Simulation summary

1. CuZr [Cm, #8]: DFT-PBE a-axis lattice constant 6.510 Å, b-axis lattice constant 8.280 Å, lattice parameter c 5.419 Å, ρ$_{calc}$ 7.292 g/cc, mean nearest-neighbor separation 2.656 Å, β (conventional cell) 105.2 degrees [experimental value: CuZr (amorphous): density 7.404 g/cm³]
2. InAg$_{3}$O$_{2}$ [Cmme, #67], at a pressure of 2 GPa: DFT-r2SCAN a-axis lattice constant 6.163 Å, b-axis lattice constant 8.225 Å, lattice parameter c 8.282 Å, ρ$_{calc}$ 7.442 g/cc, mean nearest-neighbor separation 2.109 Å, shortest bond length from Ag to its first coordination sphere 2.073 Å
3. Na$_{2}$SnPbI$_{6}$ [P4/mmm, #123]: DFT-PBEsol a-axis lattice constant 8.701 Å, lattice parameter c 6.181 Å, ρ$_{calc}$ 4.021 g/cc, mean nearest-neighbor separation 3.320 Å
4. Hg5S2Se2Te [Imm2]: DFT-PBEsol a-axis lattice constant 4.342 Å, b-axis lattice constant 4.342 Å, lattice parameter c 30.35 Å, ρ$_{calc}$ 7.849 g/cc, mean nearest-neighbor separation 2.629 Å, shortest bond length from Hg to its first coordination sphere 2.570 Å
5. VF$_{2}$ [P4$_{2}$/mnm, #136], (001) biaxial strain, ε = +0.5%: DFT-PBEsol a-axis lattice constant 4.756 Å, lattice parameter c 3.235 Å, ρ$_{calc}$ 4.036 g/cc, mean nearest-neighbor separation 2.061 Å, shortest bond length from V to its first coordination sphere 2.061 Å, first-shell V bond distance (max.) 2.076 Å [experimental value: unstrained VF2 (P42/mnm): density 3.96 g/cm³ (293 K); unstrained VF2 (rutile, P42/mnm): a = 4.8, c = 3.24 Å (X-ray diffraction)]
6. NaMgAs [P4/nmm, #129], -1.5% uniaxial deformation along [001]: DFT-PBE a-axis lattice constant 4.436 Å, lattice parameter c 7.067 Å, ρ$_{calc}$ 2.919 g/cc, mean nearest-neighbor separation 2.781 Å, shortest bond length from Na to its first coordination sphere 2.947 Å, first-shell Na bond distance (max.) 3.668 Å [experimental value: unstrained NaMgAs (P4/nmm): a = 4.422 Å]
7. LuScSi$_{2}$O$_{7}$ [C2, #5]: DFT-PBEsol a-axis lattice constant 6.616 Å, b-axis lattice constant 8.630 Å, lattice parameter c 4.700 Å, ρ$_{calc}$ 4.911 g/cc, mean nearest-neighbor separation 1.726 Å, β (conventional cell) 102.0 degrees
8. SnO [Cmc2$_{1}$, #36]: rev-vdW-DF2 a-axis lattice constant 4.600 Å, b-axis lattice constant 5.151 Å, lattice parameter c 12.12 Å, ρ$_{calc}$ 6.231 g/cc, mean nearest-neighbor separation 2.162 Å [experimental value: a = 5, b = 5.72, c = 11.12 Å (diffraction, on the paper's own axes); SnO (tP4, P4/nmm): density 6.45 g/cm³]
9. Sr$_{2}$TiSnO$_{6}$ [Fm$\bar{3}$m, #225]: DFT-PBE a-axis lattice constant 8.054 Å, ρ$_{calc}$ 5.566 g/cc, mean nearest-neighbor separation 2.151 Å, shortest bond length from O to its first coordination sphere 1.965 Å, first-shell O bond distance (max.) 2.062 Å
10. InGa$_{2}$N$_{3}$ [P3m1, #156]: DFT-PBEsol a-axis lattice constant 3.290 Å, lattice parameter c 8.130 Å, ρ$_{calc}$ 6.455 g/cc, mean nearest-neighbor separation 1.968 Å, shortest bond length from N to its first coordination sphere 1.916 Å, first-shell N bond distance (max.) 2.165 Å
11. InCuO [Cmme, #67], at a pressure of 10 GPa: DFT-PBEsol a-axis lattice constant 6.005 Å, b-axis lattice constant 8.838 Å, lattice parameter c 3.131 Å, ρ$_{calc}$ 7.770 g/cc, mean nearest-neighbor separation 1.982 Å, shortest bond length from O to its first coordination sphere 1.841 Å
12. MgZnO2 [R-3m]: DFT-r2SCAN a-axis lattice constant 3.001 Å, lattice parameter c 14.63 Å, ρ$_{calc}$ 5.315 g/cc, mean nearest-neighbor separation 2.107 Å